Within revPBE, 413 MAX phase AlTi<sub>4</sub>N<sub>3</sub> is found to have an E<sub>f</sub> of -1.34 eV/atom. 6H-B Ba<sub>3</sub>NiSb<sub>2</sub>O<sub>9</sub> was studied in revPBE+D3, where its E<sub>f</sub> equals -1.98 eV/atom. In the lab, TiF3 (R-3c) shows a formation enthalpy of -343.1 kcal/mol (298 K). Within optB86b-vdW, rhombohedral TiF<sub>3</sub> in R-3c is found to have an E<sub>f</sub> of -3.44 eV/atom. monoclinic Sm<sub>2</sub>Mn<sub>3</sub>Sb<sub>4</sub>S<sub>12</sub> in C2/m was studied in MS2, where its E<sub>f</sub> equals -0.90 eV/atom. skutterudite EuRu<sub>4</sub>Sb<sub>12</sub> was studied in revPBE+D3, where its E<sub>f</sub> equals -0.35 eV/atom. When CuAl2O4 (Fd-3m) is measured, the formation enthalpy is -1823 kJ/mol (298 K). Within MACE-MPA-0 (a learned potential that was trained on PBE), at its own relaxed structure and not DFT's, CuAl<sub>2</sub>O<sub>4</sub> spinel is found to have an E<sub>f</sub> of -2.21 eV/atom. Within RPBE, AgBiP2S6 in P-1 (remark: it relaxed far from the starting structure) is found to have an E<sub>f</sub> of -0.24 eV/atom. Within BEEF-vdW, with its ensemble's spread, Heusler Mn2VAl in Fm-3m is found to have an E<sub>f</sub> of -0.33 eV/atom. Sr2YNbO6 in P21/c was studied in PBE+D3, where its E<sub>f</sub> equals -3.19 eV/atom. Measurements on FeSiO3 (Pbca) find a formation enthalpy of -1195 kJ/mol (298.15 K, critical evaluation of calorimetric and phase-equilibrium data). Within BLYP, ferrosilite (FeSiO<sub>3</sub>) in Pbca is found to have an E<sub>f</sub> of -2.12 eV/atom. In experiments on GdAlO3 (Pnma), the formation enthalpy is -1785 kJ/mol (perovskite, 298 K). orthorhombic GdAlO<sub>3</sub> was studied in RPBE, where its E<sub>f</sub> equals -3.04 eV/atom. antifluorite K<sub>2</sub>Te was studied in SCAN, where its E<sub>f</sub> equals -1.18 eV/atom. When CoTiO3 (R-3) is measured, the formation enthalpy is -1208 kJ/mol (298 K, Kubaschewski's thermochemical tables). Within revTPSS, rhombohedral CoTiO<sub>3</sub> in R-3 is found to have an E<sub>f</sub> of -2.15 eV/atom. Within r2SCAN meta-GGA, trigonal EuMg<sub>2</sub>Sb<sub>2</sub> in P-3m1 is found to have an E<sub>f</sub> of -0.92 eV/atom. cubic CsSnCl<sub>3</sub> was studied in vdW-DF3-opt2, where its E<sub>f</sub> equals -1.63 eV/atom. As measured, ThSi2 (P6/mmm) has a formation enthalpy of -174.1 kJ/mol (hexagonal, 298 K). Within HSEsol, hexagonal ThSi<sub>2</sub> in P6/mmm is found to have an E<sub>f</sub> of -0.69 eV/atom. When LiI (Fm-3m) is measured, the formation enthalpy is -64.6 kcal/mol (NaCl type, 298 K). Within B3LYP, rock-salt LiI is found to have an E<sub>f</sub> of -1.38 eV/atom. Measurements on ThC2 (C2/c) find a formation enthalpy of -117.2 kJ/mol (monoclinic, 298 K). α-ThC<sub>2</sub> in C2/c was studied in SCAN, where its E<sub>f</sub> equals -0.33 eV/atom. hexagonal PbFe<sub>12</sub>O<sub>19</sub> in P6<sub>3</sub>/mmc was studied in r2SCAN+rVV10, where its E<sub>f</sub> equals -1.69 eV/atom. Within RPBE, perovskite NdGaO<sub>3</sub> is found to have an E<sub>f</sub> of -2.42 eV/atom. As measured, W18O49 (P2/m) has a formation enthalpy of -13800 kJ/mol (monoclinic). Within vdW-DF-cx, monoclinic W<sub>18</sub>O<sub>49</sub> is found to have an E<sub>f</sub> of -2.21 eV/atom. Zr2Ag in I4/mmm was studied in MS2, where its E<sub>f</sub> equals -0.13 eV/atom. When V2AlC (P63/mmc) is measured, the formation enthalpy is -188 kJ/mol, or -0.488 eV per atom (give or take 0.037, at 298 K, from a reaction's equilibrium temperature). V<sub>2</sub>AlC MAX phase in P6<sub>3</sub>/mmc was studied in rev-vdW-DF2, where its E<sub>f</sub> equals -0.56 eV/atom. When TaCl4 (C2/m) is measured, the formation enthalpy is -705 kJ/mol, or -1.461 eV/atom (monoclinic, 298 K). Within PET-OMat (a learned potential that was trained on PBE), at its own relaxed structure and not DFT's, monoclinic TaCl<sub>4</sub> in C2/m is found to have an E<sub>f</sub> of -1.30 eV/atom.